Compound & Symmetry & Case & experiment & Theory & Result \\
\hline
LaGdCuTiO6 & P21 & - & - & r2SCAN+U & density 6.92 g/cm³ \\
orthorhombic Cd(NH$_{3}$)$_{2}$Cl$_{2}$ & Cmm2, #35 & - & - & r2SCAN+rVV10 & calculated band gap 4.15 eV \\
hexagonal Cr$_{2}$GaB & P6$_{3}$/mmc, #194 & - & - & r2SCAN & largest atomic moment 1.00 μB; magnetisation 0.00 T; size of the spin polarisation at Fermi level 0.00 %; lead of parallel spins over the best other order -29 meV per magnetic atom \\
hexagonal CsHf$_{3}$Bi$_{4}$Te & P6/mmm, #191 & - & - & r2SCAN & formation energy -0.43 eV per atom \\
tetragonal MgTe & P4$_{2}$/mnm, #136 & - & MgTe (wurtzite, P63mc): formation enthalpy -209.2 kJ/mol (298 K) & r2SCAN+rVV10 & formation energy -0.99 eV per atom \\
Ag2AlO2 & P-3m1 & - & - & r2SCAN & volume 12.3 Å³ per atom \\
monoclinic AgHgGaTe$_{3}$ & Cm, #8 & - & - & HSE06 with spin-orbit coupling & band gap with spin-orbit coupling in HSE06 0.18 eV; spin splitting at the valence edge in HSE06 48 meV; linear coefficient of the valence edge's spin splitting in HSE06 2.28 eV Å; share of Rashba's pattern in the valence edge's spins in HSE06 82 %; share of the valence edge's spins on one axis in HSE06 88 %; overall share of the valence edge's spins on one axis in HSE06 77 % \\
tetragonal Fe$_{7}$Ga & I4/mmm, #139 & - & - & r2SCAN & largest atomic moment 2.71 μB; magnetisation 2.19 T; size of the spin polarisation at Fermi level 35 %; lead of parallel spins over the best other order 81 meV per magnetic atom \\
CdInAlTe4 & I-4 & - & - & PBEsol, with the gap widened to HSE06's & electronic permittivity with the gap widened to HSE06's 8.1; static permittivity with the gap widened to HSE06's 11.0 \\
monoclinic CdBe$_{5}$Se$_{6}$ & P2$_{1}$, #4 & (100)-oriented surface & - & r2SCAN & ionization energy 6.25 eV \\
rhombohedral Na$_{5}$Cr$_{3}$O$_{6}$ & R$\bar{3}$m, #166 & wavelength: 633, thickness: 10 & - & r2SCAN, from the optical spectrum & plasma energy of the free electrons 3.10 eV \\
type-II clathrate Si & Fd$\bar{3}$m, #227 & (331)-oriented surface & Si (phase not stated): surface energy 1.8 J/m² (77 K, in liquid nitrogen) & r2SCAN & surface energy 1.20 J/m² \\
trigonal Ac$_{2}$O$_{3}$ & P$\bar{3}$m1, #164 & - & volume 18.16 Å³/atom (diffraction) & r2SCAN & volume 18.3 Å³ per atom \\
rhombohedral ordered SnTe$_{0.25}$Se$_{1.75}$ & R3m, #160 & temperature: 900, bands: hse06, doping: 19 & - & Boltzmann transport with scattering in proportion to the density of states (r2SCAN's bands fitted to HSE06's, with spin-orbit coupling) & Seebeck coefficient with 10¹⁹ electrons per cm³ at 900 K, with scattering in proportion to the density of states -275 μV/K; Seebeck coefficient with 10¹⁹ holes per cm³ at 900 K, with scattering in proportion to the density of states -306 μV/K \\
orthorhombic NiGeO$_{3}$ & Pnma, #62 & temperature: 300 & - & HSE06 & share of the heat-carrying phonons' scattering that is by four-phonon collisions at 300 K by the Boltzmann equation in HSE06 4.4 %; free path beyond which half of the heat is carried at 300 K by the Boltzmann equation in HSE06 74.8 nm \\
orthorhombic LiNdTe$_{5}$Se & Pmmn, #59 & - & - & r2SCAN, from the Fermi surface & mean plasma frequency 7.14 eV \\
NaThS2 & R-3m & - & - & r2SCAN+rVV10, from the optical spectrum & plasma energy of the free electrons 2.84 eV \\
VO2 & P42nm & - & - & PBEsol & phonon-limited resistivity at 300 K along the best direction 108.56 μΩ cm; mean spin polarisation of a current that phonons alone scatter 100 %; size of the mean spin polarisation of a current that phonons alone scatter 100 %; largest spin polarisation along any direction of a current that phonons alone scatter 100 % \\
rhombohedral double perovskite Ba$_{2}$BiSbO$_{6}$ & - & - & - & r2SCAN & formation energy -2.24 eV per atom \\
trigonal LaAl$_{2}$Si$_{2}$ & P$\bar{3}$m1, #164 & (01$\bar{1}$1)-oriented surface & - & r2SCAN & surface energy 0.79 J/m² \\
triclinic TlCu$_{3}$In$_{6}$SiTe$_{13}$ & P1, #1 & - & - & r2SCAN & shear modulus 13 GPa; Young's modulus 34 GPa \\
orthorhombic GeOsS & Pmn2$_{1}$, #31 & - & - & r2SCAN+rVV10 & density 10.30 g/cm³; energy above competing phases 15 meV/atom; cohesive energy 5.56 eV/atom \\
tetragonal NaBa$_{2}$Nb$_{4}$O$_{12}$ & P4/mmm, #123 & - & - & r2SCAN, from the Fermi surface & mean plasma frequency 2.88 eV \\
cubic Zn$_{3}$WN$_{4}$ & P$\bar{4}$3m, #215 & temperature: 300 & - & Boltzmann equation in the hybrid HSE06 & mean lattice thermal conductivity at 300 K by the Boltzmann equation in HSE06 39.81 W/(m K); lattice thermal conductivity in HSE06 at 300 K in the worst direction 39.8 W/(m K); ratio of the best direction's lattice thermal conductivity to the worst's at 300 K by the Boltzmann equation in HSE06 1.00; mean width of the phonons, as a share of their frequency, at 300 K by the Boltzmann equation in HSE06 0.58 %; share of the lattice thermal conductivity that is tunnelling between modes at 300 K by the Boltzmann equation in HSE06 0.62 % \\